Task: estimate the DFT (PBEsol) result for trigonal BBrGe₂O₃ (space group P321, no. 150).
Answer: atomic volume 16.4 Å3/atom

Q: What does rVV10 give for orthorhombic ordered Ge₀.₂₅Sn₀.₇₅O (space group Amm2, no. 38)?
A: The atomic volume is 17.9 Å3/atom.

Q: What does optB88-vdW give for trigonal F₆InNaSr (space group P312, no. 149) (on the lattice of NaSrGaF6)?
A: The lowest zone-centre optic mode frequency (negative when imaginary) is -46.40 1/cm.

Task: estimate the r2SCAN meta-GGA result for antiferroelectric potassium cyanide (remark: without LO-TO splitting).
Answer: highest phonon wavenumber at q = 0 (without LO–TO splitting) 2144 1/cm

Task: estimate the DFT (PBEsol) result for rhombohedral Cl₆NiSr (space group R-3m, no. 166).
Answer: isotropic shear modulus μ (Hill approximation) 9.61 GPa, VRH Young's modulus 24.46 GPa, single-crystal elastic constant C11 16.85 GPa, single-crystal elastic constant C12 9.08 GPa, single-crystal elastic constant C13 21.39 GPa and single-crystal elastic constant C33 80.67 GPa

Q: What does optB88-vdW give for tetragonal MoRuV₆ (space group P4/mmm, no. 123)?
A: The DOS near EF (about ±0.2 eV) is 0.953 states/eV per atom.

Task: estimate the r2SCAN meta-GGA result for hexagonal ZnZr₅ (space group P-62m, no. 189) (+2.25% shear strain between [1-100] and [11-20]) (remark: without LO-TO splitting).
Answer: highest phonon wavenumber at q = 0 (without LO–TO splitting) 198 1/cm

Q: What does r2SCAN meta-GGA give for hexagonal niobium monotelluride (NbTe) (space group P6₃/mmc, no. 194)?
A: The mass per unit volume is 8.442 g/cm³, the avg. NN distance rNN is 2.815 Å, the lattice parameter along the a axis is 3.686 Å, the c lattice constant is 7.372 Å and the mean bond length between the Te site and its 6 nearest neighbours is 2.815 Å.

Task: estimate the AM05 result for tetragonal perovskite barium titanium oxide.
Answer: atomic volume 12.9 Å3/atom
Experimentally, BaTiO3 (P4mm) has a volume of 12.85 Å³/atom (diffraction).

Q: What does r2SCAN meta-GGA give for orthorhombic Mo₃Ni (space group Cmmm, no. 65)?
A: The ΔHf is 0.07 eV/atom.

Q: What does r²SCAN+D3(BJ) give for trigonal PtSTe₃Ti (space group P3m1, no. 156)?
A: The lowest zone-centre optic mode frequency (negative when imaginary) is 30.09 1/cm.

Q: What does MACE-MPA-0 (machine-learned potential) give for hexagonal AuBNb (space group P-62m, no. 189)?
A: The atomic volume is 13.4 Å3/atom.

Q: What does CHGNet 0.3.0 (machine-learned potential) give for cubic Cr₃Ge (space group Pm-3n, no. 223) (-4.5% biaxial strain in the (111) plane, other dimensions held) (remark: without LO-TO splitting)?
A: The highest phonon wavenumber at q = 0 (without LO–TO splitting) is 336 1/cm.

Q: What does DFT-LDA give for Sn3S2Se4 (space group P-3m1)?
A: The atomic volume is 23.6 Å3/atom.

Task: estimate the DFT (PBEsol) result for tetragonal AgScSe₂ (space group I-42d, no. 122).
Answer: θD from elastic constants 133.1 K

Task: estimate the DFT (PBEsol) result for hexagonal PRhY (space group P-62m, no. 189).
Answer: atomic volume 16.6 Å3/atom